First-principles data

ZrC in P6_3/mmc, no. 194, starting from the NiAs-type structure
functional: GGA-PBE
volume: 13.8 Å³ per atom
experiment: ZrC (Fm-3m): volume = 12.98 Å³/atom (298 K, diffraction)

tetragonal perovskite VPbO3, antiferromagnetic order between adjacent (110) planes
functional: optB86b-vdW
magnetic moment: 0.00 μB per atom

cubic HfO2
functional: GGA-PBE
density: 10.57 g/cm³
experiment: density = 10.43 g/cm³ (cubic)

AlB3N4 in Imm2, at 6 GPa
functional: PBE+D3(BJ)
remark: doubtful
hole mass (harmonic mean over directions): 1.112 m_e

Zr2LaNaO6 in Imm2, no. 44
functional: GGA-PBEsol
volume: 13.4 Å³ per atom

ZnCd2BeSe4 in Pm, no. 6, (100) biaxial strain, ε = +1.5%
functional: PBE0@PBE
calculated smallest direct gap: 2.540 eV

SnGe4S2Se3 in R3m, +1% biaxial strain in the (10-10) plane
functional: GGA-PBE
energy relative to the unstrained cell: 0.904 meV/atom
mean in-plane stress, positive in tension: 0.510 GPa

SnGe2Se2Te in P3m1
functional: GGA-PBE
volume: 26.6 Å³ per atom

FeSi2 in P4/mmm, no. 123
functional: PET-OMat-S (machine-learned potential)
volume: 12.5 Å³ per atom
experiment: volume = 12.47 Å³/atom (diffraction)

ordered Ge0.3125Si0.6875 in Pm, no. 6, (001) biaxial strain, ε = -0.5%
functional: GGA-PBEsol
electron effective mass: 0.26 electron masses

Ge2SSe in R-3m
functional: PET-MAD-S 1.6 (machine-learned potential)
lowest optical phonon at the zone centre (negative if imaginary): -127.3 cm⁻¹

Fe3Mn in P2/m, no. 10
functional: AM05
magnetic moment: 1.77 μB per atom

ZrPCl in P3m1, no. 156, +2.4% biaxial strain in (0001), no Poisson relaxation
functional: DFT-LDA
lowest optical phonon at the zone centre (negative if imaginary): 138.1 cm⁻¹

HgCs2PBr6 in P4/mmm, no. 123
functional: r²SCAN
formation energy: -1.15 eV per atom

wurtzite AlP in P63mc
functional: GW (G0W0@LDA)
calculated smallest direct gap: 3.223 eV
experiment: AlP (cubic, F-43m): smallest direct gap = 3.6 eV (4.2 K, at Γ point)

TiC in P63/mmc, +1% biaxial strain in the (10-10) plane
functional: GGA-PBEsol
lattice constant c: 4.294 Å
density: 4.173 g/cm³
mean distance to the nearest neighbour: 2.064 Å
shortest distance from C to its first shell of neighbours: 2.064 Å
longest distance from C to its first shell of neighbours: 2.147 Å
strain normal to the (10-10) plane: -1.170 %
experiment: unstrained TiC (cubic, Fm-3m): density = 4.93 g/cm³ (293 K)

Ga3Al2P5 in Cm, -2% uniaxial strain along [100]
functional: DFT-LDA
lattice constant a: 12.45 Å
lattice constant b: 3.840 Å
lattice constant c: 9.367 Å
density: 3.536 g/cm³
mean distance to the nearest neighbour: 2.324 Å
shortest distance from P to its first shell of neighbours: 2.317 Å

NbTiO4 in Pmma, no. 51
functional: r²SCAN
lattice constant a: 3.891 Å
lattice constant b: 6.147 Å
lattice constant c: 9.106 Å
density: 3.122 g/cm³
mean distance to the nearest neighbour: 1.894 Å
shortest distance from Nb to its first shell of neighbours: 1.847 Å

1T-HfS2 in P-3m1
functional: PBE+D3(BJ)
elastic constant C33: 43.23 GPa
elastic constant C44: 12.09 GPa
Poisson's ratio (Hill average): 0.209

PdVPt2Ge2Si2 in Pm, no. 6
functional: GGA-PBEsol
volume: 15.1 Å³ per atom

BiPFe2O6 in R3m, no. 160, moments aligned ferromagnetically
functional: PBE+U
largest spin moment on one atom: 4.237 μB

ordered Si0.5Ge0.25Sn0.25 in Cm, no. 8, -1.2% axial strain in the [100] direction
functional: DFT-LDA
lattice constant a: 20.89 Å
lattice constant b: 4.005 Å
lattice constant c: 7.068 Å
density: 4.412 g/cm³
mean distance to the nearest neighbour: 2.416 Å
shortest distance from Ge to its first shell of neighbours: 2.414 Å

ordered In0.5Ga0.5Se in R3m, no. 160
functional: DFT-LDA
bulk modulus: 34 GPa

NbZrN2 in P4/mmm, no. 123, -1% axial strain in the [110] direction
functional: r²SCAN
volume: 11.3 Å³ per atom

ordered Sn0.5Ge0.5Te2 in P-3m1, no. 164
functional: vdW-DF-C09
formation energy: -0.09 eV per atom

NbLiS3 in R-3, no. 148, -1.5% axial strain in the [1-100] direction
functional: GGA-PBEsol
mean transverse strain: 0.417 %

CdO, ultrathin sheet, in-plane strain: -2.4%, biaxial
functional: rSCAN
remark: doubtful
energy relative to the unstrained cell: 17.92 meV/atom
mean in-plane stress, positive in tension: -2.181 N/m

LiBaTeF in P4/nmm, no. 129
functional: PBE+D3(BJ)
electron effective mass: 0.49 electron masses

Mn2CsP2 in I4/mmm, no. 139, (001) biaxial strain, ε = +1.6%
functional: GGA-PBEsol
density of states within about 0.2 eV of the Fermi level: 0.688 states/eV per atom
spin polarisation near the Fermi level: -69.94 %
largest spin moment on one atom: 1.742 μB
energy relative to the unstrained cell: 3.802 meV/atom
mean in-plane stress, positive in tension: 1.872 GPa
experiment: unstrained Mn2CsP2 (I4/mmm): ordered moment = 2.94 μB (for Mn, 3.5 K, neutron powder diffraction)

cubic CsHgCl3 in Pm-3m
functional: PET-OMat-S (machine-learned potential)
volume: 31.5 Å³ per atom
experiment: volume = 32.20 Å³/atom (diffraction)

VCr2 in P-3m1
functional: PET-OMat-S (machine-learned potential)
volume: 12.5 Å³ per atom

FeNaO2 in C2/m, no. 12, (100) biaxial strain, ε = +2.4%
functional: SevenNet-l3i5 (machine-learned potential)
energy relative to the unstrained cell: 7.617 meV/atom
mean in-plane stress, positive in tension: 4.437 GPa